Simulation summary

In the lab, Ge (Fd-3m) shows an electron mass of 0.12 mₑ (a conductivity mass). At the PBEsol level, germanium-III shows an electron effective mass m* of 0.07 mₑ.

According to r2SCAN, Cd5Mg2Se7 in R3m has an electron effective mass m* of 0.13 mₑ.

At the r2SCAN level, monoclinic LaCO in C2/m (remark: doubtful) shows an electron effective mass m* of 1.47 mₑ.

At the HSE06 level, Na2MgH4 in I4/mmm (remark: doubtful) shows an electron effective mass m* of 0.58 mₑ.

At the PBEsol level, orthorhombic Mg₂TlSbN₄ in Pmn2₁ shows an electron effective mass m* of 0.11 mₑ.

At the TASK level, kesterite Cu2ZnGeS4 in I-4 (remark: doubtful) shows an electron effective mass m* of 0.27 mₑ.

At the r2SCAN level, cubic SnSiO₄ in F4̄3m shows an electron effective mass m* of 0.51 mₑ.

According to PBEsol, orthorhombic Al₄CO₄ (aluminum tetraoxycarbide) in Cmc2₁ has an electron effective mass m* of 0.38 mₑ.

According to PBEsol, SrPb5Te6 in C2/m (+1.5% biaxial strain in the (001) plane) has an electron effective mass m* of 0.18 mₑ.

At the HSE06 level, Ga2Te5 in I4/m (+3% uniaxial strain along [100], other dimensions held) shows an electron effective mass m* of 0.21 mₑ.

At the PBEsol level, tetragonal AgZnTaO₄ in I4̄ shows an electron effective mass m* of 0.51 mₑ.

At the r2SCAN+rVV10 level, rhombohedral ZnBi₂Se₄ in R3m (remark: doubtful) shows an electron effective mass m* of 0.79 mₑ.

According to r2SCAN, orthorhombic CdMg₃Te₄ in Pmm2 has an electron effective mass m* of 0.18 mₑ.

According to rVV10, triclinic C₄H₆N₂O₄ in P1̄ (at a pressure of 1 GPa) (remark: doubtful) has an electron effective mass m* of 5.55 mₑ.

At the TM level, tetragonal LiLa₂AuO₂Se₂ in P4̄m2 shows an electron effective mass m* of 0.28 mₑ.

According to PBEsol+D3(BJ), monoclinic CsAlS₂ in C2/c (cell parameters taken from CsAlSe₂) has an electron effective mass m* of 0.33 mₑ.

According to vdW-DF2, triclinic C₁₀H₁₈Br₂N₄S₂Sn in P1̄ (+1.2% [010] uniaxial strain) (remark: doubtful: the cells may differ in a second way, such as a distortion that only some of them made, so their differences needn't come from the stated change) has an electron effective mass m* of 4.07 mₑ.

At the HLE16 level, monoclinic N (nitrogen) in C2/m (at a pressure of 2 GPa) shows an electron effective mass m* of 2.27 mₑ.

According to rVV10, C4H12CuN2O4 in P21/c (at 1 GPa) (remark: doubtful: two programs disagree under rVV10) has an electron effective mass m* of 4.32 mₑ.

At the TASK level, orthorhombic AuS₂Cl in C222₁ shows an electron effective mass m* of 0.71 mₑ.

At the HSE06 level, trigonal InGa₃Al₄N₈ in P3m1 shows an electron effective mass m* of 0.35 mₑ.

At the HSE06 level, trigonal NaLiZnS₂ in P3m1 (-0.75% isotropic strain within the (0001) plane) shows an electron effective mass m* of 0.23 mₑ.

At the PBEsol+D3(BJ) level, monoclinic K₂H₂Te in C2/c shows an electron effective mass m* of 0.47 mₑ.

At the r2SCAN+D4 level, SiCl4 in I-43m shows an electron effective mass m* of 0.78 mₑ.